We ran PET-MAD-S 1.6 (machine-learned potential) on LaGaTeSe in Pm, no. 6 and found that its K_0 is 51 GPa.
When C8H8OS2 in P-1, no. 2 (+0.5% (001) biaxial strain) is calculated with r2SCAN+D3(BJ), the hole effective mass m_h* harmonically averaged over directions is 4.308 mₑ, the energy relative to the unstrained structure is -0.020 meV per atom and the mean in-plane stress (negative in compression) is 0.111 GPa.
When Cu2MgSiSSe3 in Cm, no. 8 is calculated with HSE, the computed direct gap E_g,dir is 2.245 eV and the median ħω of optical transitions is 6.564 eV.
We ran WC on Cu2CdSiTe4 in Ama2 (remark: doubtful: it includes the strain energy of another functional's geometry) and found that its relative energy vs. I-42m ordering is 29.37 meV per atom.
When TiSHBr in R3m, no. 160 is calculated with r2SCAN+D3(BJ), the hole effective mass m_h* harmonically averaged over directions is 1.383 mₑ and the median ħω of optical transitions is 4.234 eV.
When ordered AgGe0.5Si0.5Te2 in Ama2, no. 40 is calculated with r²SCAN, the heat of formation is 0.00 eV atom⁻¹.
We ran r²SCAN on Pb2ZrO2Se2 in I4/mmm, no. 139 and found that its hole effective mass m_h* harmonically averaged over directions is 0.281 mₑ.
We ran Stillinger-Weber (force field) on Cd2Zn4Se3S3 in P1, no. 1 and found that its cell volume per atom is 22.9 A^3/atom.
We ran r2SCAN+D3(BJ)-ATM on V4ZnC2As in P-6m2, no. 187 (+1.5% [11-20] uniaxial strain) and found that its density of states N(E) averaged over approximately E_F ± 0.2 eV is 0.511 states/eV per atom, its energy relative to the unstrained structure is 2.351 meV per atom and its longitudinal stress in uniaxial tension (+) or compression (−) is 4.145 GPa.
We ran HSE12s on MnCoNbSi2 (manganese cobalt niobium silicide) in I-4m2, no. 119 (at the lattice parameters of MnCoZrSi2) and found that its computed electronic band gap is 0.00 eV.
We ran BEEF-vdW on intermetallic Rh3NiGa2 in P-3m1, no. 164 and found that its density of states N(E) averaged over approximately E_F ± 0.2 eV is 0.805 states/eV per atom, its spin polarization near the Fermi level is -48.11 % and its largest on-site spin moment is 0.708 Bohr magnetons.
As measured, unstrained SrZn2Sb2 (P-3m1) has a volume of 27.06 Å³/atom (diffraction). We ran r²SCAN on SrZn2Sb2 (strontium zinc antimonide) in P-3m1, no. 164 (+1.2% [1-100] uniaxial strain) and found that its cell volume per atom is 27.4 A^3/atom.
We ran r2SCAN+rVV10 on Ag2WBr6 (silver tungsten bromide) in R-3, no. 148 (+0.75% (0001) biaxial strain) and found that its cell volume per atom is 27.0 A^3/atom.
We ran HSE12 on KSrSb (potassium strontium antimonide) in P63/mmc, no. 194 and found that its computed direct gap E_g,dir is 1.244 eV and its hole effective mass m_h* harmonically averaged over directions is 0.183 mₑ.
We ran r²SCAN on chalcopyrite MgSiAs2 (under +0.75% shear between [100] and [001]) and found that its onset of the high-absorption region (α ≥ 10/μm) is 2.610 eV, its optical reflectivity at a wavelength of 589 nm is 31.26 %, its RI at 589 nm is 3.537, its 589 nm extinction coefficient is 0.009, its RI at 193 nm is 1.619 and its 193 nm extinction coefficient is 2.450.
We ran DFT-LDA on ZnGa2GeO6 in P-3m1, no. 164 (remark: doubtful: it includes the strain energy of another functional's geometry) and found that its heat of formation is -1.92 eV atom⁻¹.
We ran GGA-PBEsol on CrNiSi (chromium nickel silicide) in Pnma, no. 62 (parallel spins) and found that its magnetic moment per atom is 0.62 μ_B/atom.
When Hf2SnSSe5 in Cm, no. 8 is calculated with r2SCAN+D3(BJ), the CBM effective mass is 0.43 mₑ.
When ZrPtSi (zirconium platinum silicide) in Pnma, no. 62 (-1% [001] uniaxial strain) is calculated with r²SCAN, the computed electronic band gap is 0.00 eV.
We ran HSE on KTlAu2I4 in I222 (-1.2% biaxial strain in the (010) plane) and found that its lattice constant a is 8.454 angstrom, its cell length b is 8.727 angstrom, its c lattice constant is 8.951 angstrom, its mass density is 5.758 g/cc, its average nearest-neighbor distance is 2.828 angstrom and its shortest Tl–neighbor distance in the first coordination shell is 3.540 angstrom.
When intermetallic MgScPd2 in Cmmm, no. 65 is calculated with r²SCAN, the computed electronic band gap is 0.00 eV.
We ran rev-vdW-DF2 on MnGeO2 in Cmc21, no. 36 (remark: doubtful) and found that its hole effective mass m_h* harmonically averaged over directions is 1.690 mₑ.
We ran rev-vdW-DF2 on Pt3PdTe8 (platinum palladium telluride) in R-3m, no. 166 and found that its density of states N(E) averaged over approximately E_F ± 0.4 eV is 0.414 states/eV per atom.
We ran mBJ on C10H14FeN4O12 in P-1, no. 2 (external pressure of 4 GPa) and found that its largest on-site spin moment is 3.738 Bohr magnetons.
We ran SevenNet-l3i5 (machine-learned potential) on UMo4C4 in I4/m and found that its K_0 is 212 GPa.
When Ba2Fe13O22 (barium iron oxide) in Cmce, no. 64 is calculated with PET-OMat-S (machine-learned potential), the cell volume per atom is 11.6 A^3/atom.
We ran GGA-PBEsol on intermetallic Mo2Ru7Co3 in Pm, no. 6 and found that its heat of formation is 0.02 eV atom⁻¹.
When CTe2 in Pa-3, no. 205 is calculated with PET-OMat-S+D3(BJ) (machine-learned potential), the cell volume per atom is 33.7 A^3/atom.
When Li2CdSiS2Se2 in Pm, no. 6 is calculated with HSE, the onset of the high-absorption region (α ≥ 10/μm) is 4.090 eV, the optical reflectivity at a wavelength of 589 nm is 15.46 %, the RI at 589 nm is 2.296, the 589 nm extinction coefficient is 0.000, the RI at 193 nm is 2.362 and the 193 nm extinction coefficient is 1.312.
We ran r²SCAN on intermetallic TiMn2Fe5 in I4/mmm, no. 139 (-1.5% (001) biaxial strain) (remark: doubtful) and found that its relative change in the (001) interplanar spacing is 1.006 %.
When unstrained Si (Fd-3m) is measured, the volume is 20.02 Å³/atom (298 K, diffraction). We ran r²SCAN on Si in C2/m (+1.2% biaxial strain in the (010) plane) and found that its cell volume per atom is 21.3 A^3/atom.
We ran r²SCAN on Pb7S3SeTe3 in R3m, no. 160 (-3% (10-10) biaxial strain) and found that its energy relative to the unstrained structure is 14.47 meV per atom and its mean in-plane stress (negative in compression) is -2.575 GPa.